First-principles data

r²SCAN run on orthorhombic caesium dihydrogen arsenate (remark: without LO-TO splitting) finished: highest zone-center phonon = 2686 cm⁻¹
r2SCAN+rVV10 run on BaSrTe₂ (space group P4/mmm, No. 123) (remark: without LO-TO splitting) finished: highest zone-center phonon = 123 cm⁻¹
r²SCAN run on Y4Si2O7S3 (space group I41/amd) (remark: has imaginary modes; without LO-TO splitting) finished: highest zone-center phonon = 1053 cm⁻¹
r²SCAN run on NaEuAsS₄ (space group Ama2, No. 40) (remark: without LO-TO splitting) finished: highest zone-center phonon = 410 cm⁻¹
r2SCAN+rVV10 run on BiSbS₃ (space group C2/m, No. 12) (remark: without LO-TO splitting) finished: highest zone-center phonon = 314 cm⁻¹
r²SCAN run on Ba₂V₂OSe₂F₂ (space group I4/mmm, No. 139) (remark: without LO-TO splitting) finished: highest zone-center phonon = 428 cm⁻¹
r²SCAN run on Zn₄SeS₃ (space group R3m, No. 160) (remark: without LO-TO splitting) finished: highest zone-center phonon = 337 cm⁻¹
r²SCAN run on Rb₃SiF₇ (space group P4/mbm, No. 127) (remark: has imaginary modes; without LO-TO splitting) finished: highest zone-center phonon = 763 cm⁻¹
r²SCAN run on HfTa(PO₄)₃ (space group R3c, No. 161) (remark: without LO-TO splitting) finished: highest zone-center phonon = 1297 cm⁻¹
r²SCAN run on Rh₂(SeO₃)₃ (space group P6₃/m, No. 176) (remark: without LO-TO splitting) finished: highest zone-center phonon = 869 cm⁻¹
r2SCAN+U+rVV10 run on vanadium(IV) sulfide (space group Fmm2, No. 42) (remark: without LO-TO splitting) finished: highest zone-center phonon = 450 cm⁻¹; vs measured: VS2 (P-3m1): highest zone-centre phonon = 390 cm⁻¹ (powder, 5 K, far-infrared absorption in a CsI pellet)
r²SCAN run on K₂LiCuH₄ (space group Fddd, No. 70) (remark: has imaginary modes; without LO-TO splitting) finished: highest zone-center phonon = 1380 cm⁻¹
r²SCAN run on Sc₂GeO₅ (space group C2/c, No. 15) (remark: without LO-TO splitting) finished: highest zone-center phonon = 848 cm⁻¹
r2SCAN+rVV10 run on RbEuI₃ (space group Cmcm, No. 63) (remark: without LO-TO splitting) finished: highest zone-center phonon = 123 cm⁻¹
r²SCAN run on cubic strontium difluoride (remark: without LO-TO splitting) finished: highest zone-center phonon = 288 cm⁻¹; vs measured: highest zone-centre phonon = 383 cm⁻¹ (fluorite, 300 K)
r²SCAN run on SrPtSbO₆ (space group P312, No. 149) (remark: without LO-TO splitting) finished: highest zone-center phonon = 656 cm⁻¹
r²SCAN run on CdZnSi₂As₄ (space group I-4, No. 82) (remark: without LO-TO splitting) finished: highest zone-center phonon = 394 cm⁻¹
r2SCAN+U run on quadruple perovskite LuCu₃Fe₄O₁₂ (remark: has imaginary modes; without LO-TO splitting) finished: highest zone-center phonon = 614 cm⁻¹
r²SCAN run on zircon-type thulium orthovanadate (remark: without LO-TO splitting) finished: highest zone-center phonon = 927 cm⁻¹; vs measured: highest zone-centre phonon = 894 cm⁻¹ (Raman)
r²SCAN run on barium bismuth oxide (space group Imma, No. 74) (remark: has imaginary modes; without LO-TO splitting) finished: highest zone-center phonon = 488 cm⁻¹; vs measured: BaBiO3 (breathing-distorted perovskite, C2/m): highest zone-centre phonon = 565 cm⁻¹ (Raman scattering)
r²SCAN run on CdGa₄As₄S (space group R3m, No. 160) (remark: without LO-TO splitting) finished: highest zone-center phonon = 351 cm⁻¹
r²SCAN run on hexagonal perovskite Ba₃TmRu₂O₉ (remark: without LO-TO splitting) finished: highest zone-center phonon = 796 cm⁻¹
r²SCAN run on Ta₅AuS (space group F-43m, No. 216) (remark: without LO-TO splitting) finished: highest zone-center phonon = 340 cm⁻¹
r2SCAN+rVV10 run on Bi2Se3 (space group P21/m) (remark: without LO-TO splitting) finished: highest zone-center phonon = 181 cm⁻¹; vs measured: Bi2Se3 (rhombohedral alpha, R-3m): highest zone-centre phonon = 172 cm⁻¹ (single crystal, Raman spectroscopy)